Task: estimate the PBE result for Hf$_3$TiN$_4$ (#221) (-1.5% biaxial strain in the (001) plane).
Answer: density of states within about 0.2 eV of the Fermi level 0.381 states/eV per atom, energy relative to the unstrained cell 10.99 meV/atom and mean in-plane stress, positive in tension -10.40 GPa

Q: What does PBE give for FeMnPdNi (#47)?
A: The density of states within about 0.2 eV of the Fermi level is 1.045 states/eV per atom, the mean Fermi velocity is 3.086 10⁵ m/s, the spin polarisation near the Fermi level is -56.77 % and the largest spin moment on one atom is 3.499 μB.

Task: estimate the PBEsol result for CoNiSi$_2$ (#123).
Answer: density of states within about 0.2 eV of the Fermi level 0.532 states/eV per atom and mean Fermi velocity 4.013 10⁵ m/s

Q: What does PBEsol give for PdAuSn8 (C222) (+0.8% uniaxial strain along [010]) (remark: doubtful)?
A: The density of states within about 0.2 eV of the Fermi level is 0.430 states/eV per atom and the energy relative to the unstrained cell is 0.178 meV/atom.

Task: estimate the PBEsol result for TaW (#65) (+2.4% biaxial strain in the (001) plane, other dimensions held).
Answer: density of states within about 0.2 eV of the Fermi level 0.755 states/eV per atom, mean Fermi velocity 6.318 10⁵ m/s, energy relative to the unstrained cell 31.56 meV/atom and mean in-plane stress, positive in tension 11.98 GPa

Task: estimate the PBEsol result for PdPtSbCd (#156).
Answer: density of states within about 0.2 eV of the Fermi level 0.455 states/eV per atom and mean Fermi velocity 7.959 10⁵ m/s

Measurements on NiFe (alloy, Fm-3m) at ambient pressure find an ordered moment of 2.6 μB (for Fe, neutron diffuse scattering).
Task: estimate the PBEsol result for L10 NiFe (at 5 GPa).
Answer: density of states within about 0.2 eV of the Fermi level 0.618 states/eV per atom, mean Fermi velocity 4.805 10⁵ m/s, spin polarisation near the Fermi level -45.50 % and largest spin moment on one atom 2.636 μB

Task: estimate the PBE result for Co$_2$PtSi$_6$ (#71) (on the lattice of Co2NiSi6).
Answer: density of states within about 0.2 eV of the Fermi level 0.241 states/eV per atom

Task: estimate the PBEsol result for MgZrAs$_2$ (#166).
Answer: density of states within about 0.2 eV of the Fermi level 0.211 states/eV per atom and mean Fermi velocity 6.264 10⁵ m/s

Task: estimate the rVV10 result for Sn$_3$SiC$_2$ (#156) (-2.4% biaxial strain in the (0001) plane).
Answer: density of states within about 0.2 eV of the Fermi level 0.261 states/eV per atom, energy relative to the unstrained cell 15.36 meV/atom and mean in-plane stress, positive in tension -5.546 GPa

Task: estimate the PBE result for FeAs (iron arsenide) (#62) (on the lattice of FeP) (remark: doubtful).
Answer: density of states within about 0.2 eV of the Fermi level 0.274 states/eV per atom

Q: What does LDA give for Sn$_2$GeSi (#25) (+2% biaxial strain in the (001) plane) (remark: doubtful)?
A: The density of states within about 0.2 eV of the Fermi level is 0.072 states/eV per atom.